First-principles data

Within GGA-PBE, the (11-20) facet of ordered Cs0.5K0.5Br (space group R-3m, rhombohedral) (film thickness 9.9 Å) is found to have an average nearest-neighbor distance ⟨dNN⟩ of 3.328 angstrom, a separation of the film's two opposite outermost atomic planes of 7.613 angstrom and a smallest interatomic separation of 3.205 angstrom.
Within DFT-LDA, Sb incorporated on the Se sublattice (Sb_Se) (site 1 of 3) in ordered MoS0.5Se1.5 (space group P3m1, trigonal) (substitution level 1/12) (remark: doubtful: the moment doesn't fit the electron count, so bands are partly filled on this k-mesh) is found to have a net spin magnetisation per cell of 0.580 Bohr magnetons and a maximum local spin moment of 0.076 Bohr magnetons.
A nanosheet of ordered Hf0.5Zr0.5Se2 (space group C2/m, monoclinic) (1 monolayer) was studied in HSE, where its computed min. direct gap equals 1.101 eV.
The (010) surface of YF3 (space group Pnma) (3.5 Å film) was studied in PBE0@PBE, where its computed band gap Eg equals 9.8 eV.
The (11-20) surface of GaAlAsSb (space group P3m1) (6.3 Å film) was studied in WC (remark: doubtful: it includes the strain energy of another functional's geometry), where its specific surface energy equals 0.6 J/m².
Within DFT-LDA, the (1 1 1) facet of δ-titanium(II) hydride (space group Fm-3m, cubic) (film thickness 12.8 Å) is found to have a computed band gap Eg of 0.0 eV. Experimentally, bulk TiH2 (Fm-3m) has a band gap of 0 eV (metallic, no gap).
Te substituting for As (site 4 of 4) in In3GaAs4 (space group R3m) (1 in 16) was studied in GGA-PBEsol (remark: doubtful), where its energy of substitution equals 0.3 eV.
Within vdW-DF-C09, a neutral Si-on-Co antisite in Co2SiO4 (space group Fd-3m) (28-atom cell) is found to have a near-Fermi-level density of states (DOS, window half-width ≈ 0.4 eV) of 0.475 states/eV per atom, a spin polarisation near the Fermi level of -99.80 %, a net spin magnetisation per cell of 19 Bohr magnetons and a maximum local spin moment of 2.421 Bohr magnetons.
Within r²SCAN, P incorporated on the N sublattice (P_N) (next to 2 Hf and 4 Zr) in ordered Hf0.25Zr0.75N (space group Cmmm, orthorhombic) (P doping level: 12.5%) is found to have a near-Fermi-level density of states (DOS, window half-width ≈ 0.4 eV) of 0.293 states/eV per atom.
Within GGA-PBE, the (11-20) facet of ordered CdS0.5Se0.5 (space group P3m1, trigonal) (film thickness 8.6 Å) is found to have an average nearest-neighbor distance ⟨dNN⟩ of 2.547 angstrom, a separation of the film's two opposite outermost atomic planes of 7.031 angstrom and a smallest interatomic separation of 2.483 angstrom.
Within WC, the (11-20) surface of TiCuSb (space group P63/mmc) (9.0 Å film) is found to have a near-Fermi-level density of states (DOS, window half-width ≈ 0.2 eV) of 1.086 states/eV per atom.
MgCdZnO3 (space group P3m1) was studied in GGA-PBE, where its ΔHf equals -1.6 eV/atom.
Within GGA-PBE, CsCl-type MoTa is found to have a computed band gap Eg of 0.0 eV.
The (1 1 0) facet of HgBa (space group Pm-3m, cubic) (film thickness 11.6 Å) was studied in r²SCAN, where its WF equals 2.5 eV.
A neutral native Rh interstitial (Rh_i) in alpha-Rh2As (supercell of 24 atoms, under arsenic-rich conditions) was studied in optB88-vdW (remark: doubtful: it includes the strain energy of another functional's geometry), where its formation enthalpy equals 3.3 eV.
Within MACE-MPA-0 (machine-learned potential), Ga3InAs3Sb (space group Cm, monoclinic) is found to have a K0 of 52 GPa.